DFT results

| crystal | symmetry | case | theory | remark | theoretical energy gap [eV] | measured |
|---|---|---|---|---|---|---|
| rhombohedral In6WO12 | R-3, No. 148 | - | DFT (r2SCAN) | - | 2.71 | - |
| D019 Ti3Sn | P63/mmc | - | PBEsol+DMFT | - | 0.00 | - |
| tetragonal Hg3Zn2Te5 | I-4m2, No. 119 | -1.2% [001] uniaxial strain | B3PW91 | doubtful: the k-mesh, or the interpolation on it, may be too coarse | 0.88 | - |
| trigonal NaLi2YP2 | P-3m1, No. 164 | keeping the NaLi2YAs2 lattice | DFT (r2SCAN) | - | 0.85 | - |
| trigonal Cd2SeTe | P3m1, No. 156 | - | rSCAN | - | 0.61 | - |
| tetragonal YTiSb | P4/nmm, No. 129 | - | optB88-vdW | - | 0.00 | - |
| GeBi4Te7 | P-3m1 | -3% biaxial strain in the (0001) plane, other dimensions held | M06 | - | 1.40 | unstrained GeBi4Te7 (P-3m1): band gap 0.21 eV (powder, temperature dependence of resistivity in the intrinsic region) |
| hexagonal ZrNbMoN3 | P6_322, No. 182 | - | rSCAN | - | 0.00 | - |
| monoclinic CaGa4O7 | C2/c, No. 15 | - | B1WC | - | 4.25 | - |
| monoclinic AuNO2F6 | P2/m, No. 10 | under an applied pressure of 1 GPa | HSE06+D3(BJ) | - | 4.31 | - |
| rhombohedral CdGa4P4Se | R3m, No. 160 | shear strain of +5.4% between the [1-100] and [11-20] directions | hybrid DFT (HSE06) | - | 1.82 | - |
| MgZnO2 | P-3m1 | +1% uniaxial strain along [0001] | LDA (VWN) | - | 1.91 | Mg0.5Zn0.5O (alloy): band gap 4.5 eV (film) |
| KSrBiBr6 | P312 | - | DFT-PBEsol | - | 3.58 | - |
| rhombohedral Rb2KAu3Bi2 | R-3m, No. 166 | - | DFT-PBEsol | - | 0.89 | - |
| hexagonal Sc2SeS | P6_3/mmc, No. 194 | - | DFT (r2SCAN) | - | 0.00 | - |
| tetragonal Mg3Cd3Pt4Au2 | I4/mmm, No. 139 | - | hybrid DFT (HSE06) | - | 0.00 | - |